How well do first-principles methods describe FeSe (P63/mmc)?

Density. Calculations give 7.56 g/cm³ with DFT-PBEsol and 7.308 g/cm³ with rev-vdW-DF2. Experiment gives 6.7 g/cm³ (hexagonal, 298 K).

Lattice constant a. Calculations give 3.766 Å with rev-vdW-DF2 and 3.728 Å with DFT-PBEsol. Experiment gives 3.61 Å (NiAs type, composition may deviate from nominal) and 3.64 Å (NiAs type).

Lattice constant c. Calculations give 4.961 Å with rev-vdW-DF2 and 4.904 Å with DFT-PBEsol. Experiment gives 5.88 Å (NiAs type).

Formation energy. Calculations give -0.076 eV/atom with MACE-MPA-0 (machine-learned potential), -0.116 eV/atom with rev-vdW-DF2 and -0.127 eV/atom with DFT-PBEsol. In the lab it is -75 kJ/mol, or -0.39 eV/atom (formation enthalpy, NiAs type, 298 K).

Volume. Calculations give 16.03 Å³/atom with MACE-MPA-0 (machine-learned potential), 15.24 Å³/atom with rev-vdW-DF2, 15.99 Å³/atom with CHGNet 0.3.0 (machine-learned potential), 16.7 Å³/atom with PET-OMat-S (machine-learned potential), 14.69 Å³/atom with DFT (LDA), 15.92 Å³/atom with DFT-PBE, 14.76 Å³/atom with DFT-PBEsol and 15.81 Å³/atom with SevenNet-0 (machine-learned potential). Measurements give 17.02 Å³/atom (diffraction).